First-principles data

[DFT (r2SCAN)] Sc6ZrSnO2 in Cm: bulk modulus = 89 GPa
[MACE-MPA-0 (machine-learned potential)] CoNi12Ga3 in P4/mmm: bulk modulus = 183 GPa
[PET-OMAD-S (machine-learned potential)] Al in R-3m: bulk modulus = 78 GPa [measured: Al (Fm-3m): bulk modulus 72.2 GPa (isothermal)]
[DFT-PBEsol] Sr4Ni3Sb in Pmm2: bulk modulus = 38 GPa
[hybrid DFT (HSE06)] CrRh2 in I4/mmm: bulk modulus = 289 GPa
[PET-OMat-S (machine-learned potential)] ordered Hf0.5Zr0.5Nb2MoC3 in Pm: bulk modulus = 243 GPa
[DFT-PBEsol] ScBi2AlGaN5 in Cm: bulk modulus = 120 GPa
[DFT-PBEsol] LuZr4TiGe4 in P4/m: bulk modulus = 125 GPa
[MACE-MPA-0 (machine-learned potential)] γ-manganese dioxide in C2/m (remark: not the ground state): bulk modulus = 119 GPa [measured: MnO2 (phase not stated): bulk modulus 340 GPa (polycrystal, adiabatic, Birch-Murnaghan fit, initial density 4.31 g/cm3, shock-wave Hugoniot)]
[DFT-PBEsol] YGaSnSi in P4/mmm: bulk modulus = 74 GPa
[MACE-MPA-0 (machine-learned potential)] HfZr2S6 in P-3m1: bulk modulus = 84 GPa
[SevenNet-0 (machine-learned potential)] Zn3CuSe4 in P-43m: bulk modulus = 59 GPa
[DFT-PBEsol] La2PtNi3 in R-3m, on the lattice of Ca2PtNi3: bulk modulus = 177 GPa
[DFT-PBEsol] Ba2PbS3 in P-3m1, constrained to the Ba2CaS3 lattice: bulk modulus = 61 GPa
[PET-OMat-S (machine-learned potential)] Co3Pd in P-6m2: bulk modulus = 179 GPa
[GAM] In4GaP4Sb in Imm2: bulk modulus = 52 GPa
[PET-OMat-S (machine-learned potential)] Ta8Nb2Pt in C2/m: bulk modulus = 192 GPa
[DFT-PBEsol] Mn23C6 in Fm-3m, at 1.5 GPa (remark: doubtful): bulk modulus = 273 GPa
[PET-OMat-S (machine-learned potential)] CuTiNS in R-3m: bulk modulus = 126 GPa
[PET-MAD-S 1.6 (machine-learned potential)] Sc4Te3Se in Cmmm, Imma order with 42% unlike pairs: bulk modulus = 68 GPa
[DFT-PBEsol] AuRhS2 in P2/c, on the lattice of AuCoS2: bulk modulus = 192 GPa
[MACE-MPA-0 (machine-learned potential)] Mg4Ta2O9 in P3c1: bulk modulus = 153 GPa
[r²SCAN+rVV10] Zn2HgP6F6 in C2/m: bulk modulus = 48 GPa
[DFT-PBEsol] HgCd5S2Te4 in P3m1: bulk modulus = 45 GPa
[MACE-MPA-0 (machine-learned potential)] Sr2CuAuIn4 in Amm2: bulk modulus = 40 GPa
[BEEF-vdW] B1 indium nitride: bulk modulus = 150 GPa [measured: bulk modulus 170 GPa]
[DFT-PBEsol] Sc3Ir2Zn in P4/mmm: bulk modulus = 132 GPa
[SevenNet-l3i5 (machine-learned potential)] Pd3Ni5 in Cmmm: bulk modulus = 178 GPa
[DFT-PBEsol] Nb3CrAl2C2 in P3m1: bulk modulus = 187 GPa
[SevenNet-l3i5 (machine-learned potential)] Li2BaCrO4 in I-42m: bulk modulus = 71 GPa
[SevenNet-0 (machine-learned potential)] Co5PtCu in I4mm: bulk modulus = 206 GPa
[DFT-PBEsol] InAlPBi in P3m1, constrained to the InAlPSb lattice: bulk modulus = 64 GPa